Compound; Symmetry; System; Functional; Remark; Result; experiment
rock-salt calcium monoselenide; Fm-3m; -; DFT-PBE; -; mean atomic volume 26.7 Å³ per atom; -
Ti; P6/mmm; -; DFT-PBE; -; "mean density of states in a window of roughly ±0.2 eV centred on EF 0.969 states/eV per atom; average Fermi velocity 2.347 10⁵ m/s"; -
CrB-type nickel monoboride; -; biaxially strained by +2% in the (001) plane; DFT (r2SCAN); -; min. optical phonon freq. at Γ (imag. as negative) 196.1 1/cm; -
AgCl (silver monochloride); P6_3mc; -; DFT-PBE; -; mean atomic volume 27.7 Å³ per atom; AgCl (Fm-3m): volume = 21.33 Å³/atom (diffraction)
LaMg2Ge2; P-3m1; -; WC; doubtful: it includes the strain energy of another functional's geometry; formation enthalpy -0.51 eV atom⁻¹; -
D022 vanadium trialuminide; I4/mmm; uniaxial strain ∥ [110]: -0.8%; DFT-PBEsol; doubtful; mean density of states in a window of roughly ±0.2 eV centred on EF 0.202 states/eV per atom; -
SrCa3Te4; Pm-3m; -; DFT-PBEsol; -; bulk elastic modulus 39 GPa; -
KI (potassium iodide); Fm-3m; -; DFT (LDA); -; "Poisson's ratio from the Hill-averaged bulk and shear moduli 0.302; polycrystalline longitudinal elastic wave velocity vl 2.727 km s⁻¹; transverse wave speed cT in a polycrystalline solid 1.452 km s⁻¹; θD^el 141.4 K"; Poisson's ratio = 0.29 (polycrystal, 298 K), longitudinal speed of sound = 2.62 km/s (at 298 K), transverse speed of sound = 1.371 km/s (NaCl structure, polycrystal, derived from elastic constants and density, VRH average), Debye temperature = 131 K (calorimetric, limit T to 0 K)
Ta2NbN3; R32; -; MACE-MPA-0 (machine-learned potential); -; mean atomic volume 10.9 Å³ per atom; -
AlB2-type TiB2; P6/mmm; +1.2% uniaxial strain along [1-100]; PET-MAD-S 1.6 (machine-learned potential); -; mean atomic volume 8.6 Å³ per atom; unstrained TiB2 (P6/mmm): volume = 8.55 Å³/atom (diffraction)
AgPb3; Pm-3m; -; PET-OMAD-S (machine-learned potential); -; θD^el 93.90 K; -
wurtzite gallium mononitride; -; biaxially strained by -2% in the (0001) plane; GFN1-xTB (tight binding); -; mean atomic volume 12.6 Å³ per atom; unstrained GaN (P63mc): volume = 11.52 Å³/atom (diffraction)
LaCuO2; C2/m; -; DFT (r2SCAN); -; mean atomic volume 18.1 Å³ per atom; LaCuO2 (R-3m): volume = 18.10 Å³/atom (diffraction)
CsCl-type MgLa; -; uniaxial strain ∥ [001]: +2%; PET-OMat-S (machine-learned potential); without LO-TO splitting; top zone-centre optical mode 192 1/cm; -
NiCuGa; P3m1; constrained to the NiCuAl lattice; DFT-PBEsol; -; "mean density of states in a window of roughly ±0.2 eV centred on EF 0.560 states/eV per atom; average Fermi velocity 4.791 10⁵ m/s; ħω_p (directional average) 5.926 eV; intraband plasma frequency ωp (E ∥ ab) 5.584 eV; Drude plasma energy ħω_p along the c axis 6.558 eV; direction-averaged resistivity scaling figure of merit (ρ0λ) 8.436 10⁻¹⁶ Ω m²"; -
HgZnS2; P3m1; -; DFT-PBEsol; -; electron band mass 0.06 m₀; -
LiAsO3 (lithium metaarsenate); R-3c; -; DFT-PBEsol; doubtful; harmonic mean of the directional hole effective masses 1.356 m₀; -
GaBP2; P-4m2; biaxially strained by +1% in the (001) plane; SevenNet-l3i5 (machine-learned potential); -; mean atomic volume 15.2 Å³ per atom; -
D022 TaGa3; -; biaxially strained by +1.2% in the (001) plane; DFT-PBEsol; -; "basal-plane resistivity due to electron-phonon scattering at 300 K 31.75 micro-ohm cm; phonon-induced electrical resistivity in the c direction at 300 K 37.39 micro-ohm cm; total EPC strength λ 0.214; mean free path le of conduction electrons at 300 K 13.39 nm"; -
AlBPSb; P3m1; uniaxial strain ∥ [0001]: +2.4%, transverse dimensions constant; DFT-PBEsol; -; "mean nearest-neighbour distance 2.170 Å; minimum distance from B to its nearest neighbors 2.009 Å; largest B–ligand distance in the first coordination shell 2.009 Å"; -
rock-salt ZrN; Fm-3m; at 16 GPa; DFT (LDA); -; "mean density of states in a window of roughly ±0.2 eV centred on EF 0.307 states/eV per atom; average Fermi velocity 10.85 10⁵ m/s; ħω_p (directional average) 9.274 eV; direction-averaged resistivity scaling figure of merit (ρ0λ) 6.348 10⁻¹⁶ Ω m²"; ZrN (Fm-3m): plasma energy = 7.66 eV (film, 295 K, Drude-Lorentz fit to published optical spectra)
cubic dimagnesium silicide; -; -; PBEsol on HSE06 bands + SOC; -; "μn (directional avg., T = 300 K) 514.8 cm²/(V s); electron mobility along the stress direction at 300 K 514.8 cm²/(V s); average μe perpendicular to the stress direction at T = 300 K 514.8 cm²/(V s)"; electron mobility = 406 cm²/(V s) (single crystal, 8e+16 carriers per cm³, 298 K, Hall mobility, n-type)
rock-salt titanium(IV) carbide; Fm-3m; [110], [001] shear strain component = +1.12%; DFT-PBE; -; "mean density of states in a window of roughly ±0.2 eV centred on EF 0.152 states/eV per atom; average Fermi velocity 5.492 10⁵ m/s; ħω_p (directional average) 3.559 eV; direction-averaged resistivity scaling figure of merit (ρ0λ) 23.66 10⁻¹⁶ Ω m²; elastic strain energy 0.635 meV per atom; shearing stress 1.815 GPa"; -
ScInN2; P-4m2; biaxially strained by +0.5% in the (001) plane; DFT-PBE; -; "harmonic mean of the directional hole effective masses 1.186 m₀; elastic strain energy 0.252 meV per atom; mean in-plane stress σ∥ (positive = tensile) 0.637 GPa"; -
CaGeN2; R-3m; -; PET-MAD-S 1.6 (machine-learned potential); -; formation enthalpy -0.34 eV atom⁻¹; -
MgCN2; R-3m; -; DFT-PBEsol; -; harmonic mean of the directional hole effective masses 1.173 m₀; -
W2NbCN2; P3m1; -; DFT-PBEsol; without LO-TO splitting; top zone-centre optical mode 702 1/cm; -
NaSbF6 (sodium antimony hexafluoride); Fm-3m; P = 1.5 GPa; DFT-PBEsol; -; mean atomic volume 17.7 Å³ per atom; NaSbF6 (Fm-3m) at ambient pressure: volume = 17.13 Å³/atom (diffraction)
Zr2Ga; I4/mcm; on the lattice of Zr2Ni; DFT-PBEsol; -; "basal-plane resistivity due to electron-phonon scattering at 300 K 35.84 micro-ohm cm; phonon-induced electrical resistivity in the c direction at 300 K 19.85 micro-ohm cm; total EPC strength λ 0.443; mean free path le of conduction electrons at 300 K 4.393 nm"; -
nitratine (nitrate of soda); -; P = 5 GPa; SCAN; -; computed lowest direct band-gap energy E_dir 3.865 eV; -
Ta3Al; P63/mmc; -; DFT-PBEsol; -; mean atomic volume 17.2 Å³ per atom; -
MoVC2; P-3m1; -; DFT-PBEsol; -; formation enthalpy -0.14 eV atom⁻¹; -